First-principles data

HSE06@PBE predicts that ferruccite (NaBF4) (Cmcm) has a calculated direct gap Eg,dir of 10.58 eV. RPA@r2SCAN gives Fe2Nb3V3 (Fmmm) (Fmmm chemical order, 75% hetero-pairs) a ΔHf of 0.03 eV per atom. r2SCAN+D3(BJ) predicts that LuGaCl6 (C2) (on the lattice of InGaCl6) has a median optical transition energy E_med of 9.532 eV. HSE gives CrNb6OsRu4 (Immm) a DOS within ~0.4 eV of EF of 0.658 states/eV per atom. M06-SX predicts that C6H5NO2 (P-1) has a calculated direct gap Eg,dir of 4.934 eV. HSE predicts that Hf4ZrN4 (I4/m) has a DOS within ~0.2 eV of EF of 0.320 states/eV per atom. HSE gives CsYbS2 (P63/mmc) a lattice parameter a of 4.009 angstrom, a lattice parameter c of 15.99 angstrom, a density ρ of 5.524 g cm⁻³ and a mean NN distance of 2.905 angstrom. In experiments on it, a = 4.022 Å. GGA-PBEsol gives GeOSr3 (Pnma) (pressure: 4 GPa) a R at 589 nm of 43.40 %, a n(589 nm) of 3.692, an extinction coefficient κ (λ = 589 nm) of 2.019, a n(193 nm) of 1.220 and an extinction coefficient κ (λ = 193 nm) of 1.245.